Simulation summary

| Crystal | Symmetry | Method | net spin moment [μB per atom] | experimental value |
|---|---|---|---|---|
| cubic Sr6NbO8 | Fm-3m | r²SCAN | 0.0 | - |
| tetragonal ScCrAsO6 | P42nm | r2SCAN+U | 0.2 | - |
| tetragonal BiNpTe | P4/nmm | r2SCAN+rVV10 | 0.0 | - |
| Ti2V2Zn | I4/mmm | r²SCAN | 0.0 | - |
| L21 Co2TiSn | - | r²SCAN | 0.5 | saturation moment per atom 0.49 μB |
| rhombohedral RhCu | R-3m | r²SCAN | 0.2 | - |
| monoclinic Li2BiNpSe4 | P2/m | r²SCAN | 0.5 | - |
| orthorhombic Mn2PdAu | Pmmm | r²SCAN | 0.0 | - |
| tetragonal chromium monoboride | - | r²SCAN | 0.0 | - |
| Sr5InGe2 | I4/mcm | r²SCAN | 0.0 | - |
| monoclinic Na3YTi2Te6 | C2/m | r2SCAN+rVV10 | 0.2 | - |
| trigonal LaTiOsO6 | P312 | r²SCAN | 0.0 | - |
| trigonal FeRh2 | P-3m1 | r²SCAN | 0.0 | - |
| Ba6MgZn | I4/mmm | r²SCAN | 0.0 | - |
| ZrTi6Sn4 | R-3m | r²SCAN | 0.0 | - |
| monoclinic Sr2MnNpS6 | P21/c | r²SCAN | 0.6 | - |
| orthorhombic VMnGa5 | Cmmm | r²SCAN | 0.4 | - |
| tetragonal Sr2ScO4 | I4/mmm | r²SCAN | 0.1 | - |
| CaV2O5 | Cmcm | r2SCAN+U | 0.0 | - |
| triclinic manganic carbonate | P1 | r2SCAN+U | 0.0 | - |
| orthorhombic YCo2In | Pmma | r²SCAN | 0.0 | - |
| 2H-CrS2 | P63/mmc | r2SCAN+rVV10 | 0.0 | - |
| monoclinic Li5TcO5 | C2/m | r²SCAN | 0.0 | - |
| trigonal FeNi2Pd6 | P-3 | r²SCAN | 0.8 | - |